PBEsol predicts that Si3Ge3N8 (Pm) (+0.75% biaxial strain in the (010) plane) has a mean atomic volume of 11.7 Å³/atom. r2SCAN+D3(BJ) gives CuAu-ordered Ga$_{2}$AsP (P$\bar{4}$m2) (ε$_{biax}$ = -4.5% in the (001) plane, all other strains zero) a hole effective mass (harmonic mean over directions) of 0.202 m_e, a strain-induced change in total energy of 58.92 meV/atom and a mean in-plane normal stress in the tension-positive convention of -10.83 GPa. PBE predicts that SnGeSiN$_{4}$ (Pm) (shear strain of +3.6% between the [010] and [001] directions) has an average nearest-neighbour interatomic distance of 1.817 Å, a shortest bond length from Si to its first coordination sphere of 1.716 Å and a d$_{max}$ from Si to its first coordination shell of 1.826 Å. PBE gives Sr2ZrRuO6 (C2/m) a DOS near E$_{F}$ (about ±0.2 eV) of 0.278 states/eV per atom, a spin polarisation in the vicinity of the Fermi level of -99.01 % and a maximum spin magnetic moment on a single atom of 1.409 Bohr magnetons. PBE gives SnPtPr (P$\bar{6}$2m) a net spin moment of 0.73 μ_B/atom. PBE gives NiPtCo$_{2}$Fe$_{2}$ (Amm2) a DOS near E$_{F}$ (about ±0.4 eV) of 0.958 states/eV per atom, a spin polarisation in the vicinity of the Fermi level of -59.14 % and a maximum spin magnetic moment on a single atom of 2.792 Bohr magnetons. GFN1-xTB (tight binding) gives WNbS$_{4}$ (P$\bar{6}$m2) (ε_[11$\bar{2}$0] = +1%, uniaxial) a DOS near E$_{F}$ (about ±0.2 eV) of 0.748 states/eV per atom, a strain-induced change in total energy of 0.793 meV/atom and a uniaxial tensile stress (negative in compression) of 1.367 GPa. MACE-MPA-0 (machine-learned potential) gives FeMn2SnO6 (R3) (remark: not the ground state) a minimum optical phonon frequency ω$_{min}$ at the Γ point (imaginary modes negative) of 138.4 1/cm. PET-OMat-S (machine-learned potential) gives Mn$_{2}$CuLiO$_{4}$ (P$\bar{1}$) (biaxially strained by -3.6% in the (001) plane) (remark: doubtful: the cells may differ in a second way, such as a distortion that only some of them made, so their differences needn't come from the stated change) a strain-induced change in total energy of 22.98 meV/atom and a mean in-plane normal stress in the tension-positive convention of -8.073 GPa. PBE gives a freestanding sheet of SnVSe$_{4}$ (ε$_{biax}$ = -0.75% in plane) a DOS near E$_{F}$ (about ±0.2 eV) of 0.502 states/eV per atom, a spin polarisation in the vicinity of the Fermi level of 65.23 %, a maximum spin magnetic moment on a single atom of 0.993 Bohr magnetons, a strain-induced change in total energy of 1.225 meV/atom and a mean in-plane stress (σ$_{xx}$ + σ$_{yy}$)/2 (negative in compression) of -0.570 N/m. r2SCAN+D4 gives B2 ErZn (Pm-3m) (-1% uniaxial strain along [110]) a net spin moment of 1.44 μ_B/atom. MACE-MPA-0 (machine-learned potential) gives AuCoZr$_{4}$ (I422) an E$_{f}$ of -0.28 eV per atom. PW91 gives a freestanding sheet of indium(II) telluride (ε$_{biax}$ = +1% in plane) a minimum optical phonon frequency ω$_{min}$ at the Γ point (imaginary modes negative) of 32.73 1/cm. PET-MAD-S 1.6 (machine-learned potential) gives B4 magnesium monoxide a mean atomic volume of 11.8 Å³/atom. When MgO (Fm-3m) is measured, the volume is 9.35 Å³/atom (300 K, diffraction). PBE gives AlMn$_{2}$C$_{2}$ (Cmmm) (with the lattice vectors of Mn$_{2}$AlB$_{2}$) an average nearest-neighbour interatomic distance of 1.997 Å and an average distance from the C site to its 2 nearest neighbors of 1.738 Å. PBEsol gives MoHfCN (Pm) (ε$_{biax}$ = +1.5% in the (001) plane, all other strains zero) an average nearest-neighbour interatomic distance of 2.096 Å, a shortest bond length from Hf to its first coordination sphere of 2.100 Å and a d$_{max}$ from Hf to its first coordination shell of 2.306 Å. PBE gives CoTiGe (P$\bar{6}$2m) (biaxially strained by +0.75% in the (0001) plane) a calculated band gap of 0.00 eV. PBEsol+U predicts that rutile nickelous fluoride has a maximum spin magnetic moment on a single atom of 1.750 Bohr magnetons. In experiments on NiF2 (P42/mnm), the ordered moment is 2 μB (tetragonal, for Ni, 23 K). PBE predicts that NbTaO$_{5}$ (Pm) (ε_[100] = -0.75%, uniaxial) has a d$_{max}$ from O to its first coordination shell of 2.198 Å and an average lateral strain of 0.230 %. MACE-MPA-0 (machine-learned potential) predicts that Al$_{2}$Ga$_{2}$N$_{3}$As (R3m) has an isotropic shear modulus μ (Hill approximation) of 54.49 GPa, a polycrystalline Young's modulus (Hill) of 143.6 GPa, a stiffness matrix element C11 of 207.0 GPa, a stiffness matrix element C12 of 80.58 GPa, a stiffness matrix element C13 of 90.67 GPa and a stiffness matrix element C33 of 246.5 GPa. r2SCAN gives Ge5Se2Te3 (R-3m) (at 1.5 GPa) an a of 4.093 Å, a c of 49.93 Å, a theoretical density of 6.216 g/cm3, an average nearest-neighbour interatomic distance of 2.879 Å, a shortest bond length from Se to its first coordination sphere of 2.818 Å and a d$_{max}$ from Se to its first coordination shell of 2.822 Å. PBE gives hcp elemental iron (P6$_{3}$/mmc) a compression modulus of 290 GPa. As measured, Fe (Im-3m) has a bulk modulus of 170 GPa (isothermal). PBEsol gives a freestanding sheet of arsenic (ε$_{biax}$ = -2% in plane) (remark: doubtful) a strain-induced change in total energy of 9.370 meV/atom. PBEsol predicts that Re$_{5}$Sr$_{5}$Si$_{6}$ (Cm) has an E$_{f}$ of 0.11 eV per atom. PET-OMat-S (machine-learned potential) predicts that TaGaCd$_{2}$P$_{4}$ (Pmm2) (remark: without LO-TO splitting) has a maximum zone-center phonon frequency (no LO-TO splitting) of 389 1/cm. PBE gives BiInBa$_{2}$ (Amm2) a mean atomic volume of 42.2 Å³/atom. PBEsol0 predicts that Pb3HgSeTe3 (R3m) has a calculated band gap of 1.59 eV. r2SCAN gives CuCs$_{3}$F$_{5}$ (P4/mbm) a net spin moment of 0.11 μ_B/atom. PBE+D3 gives zinc-blende BP (F-43m) (-1% uniaxial strain along [111]) a strain-induced change in total energy of 1.459 meV/atom and a uniaxial tensile stress (negative in compression) of -3.965 GPa. PBE+D3(BJ) gives Ga$_{8}$Te$_{3}$Se$_{3}$S$_{2}$ (Cm) a hole effective mass (harmonic mean over directions) of 0.227 m_e. PBEsol predicts that Pb$_{2}$SnSe$_{2}$Te (P$\bar{3}$m1) has a theoretical density of 7.742 g/cm3, an average nearest-neighbour interatomic distance of 3.051 Å, an a of 4.358 Å, a c of 10.68 Å and an average distance from the Pb site to its 6 nearest neighbors of 3.125 Å. r2SCAN gives Si$_{2}$CO$_{6}$ (C2) (ε_[010] = -2.4%, uniaxial) a calculated direct band gap of 7.360 eV.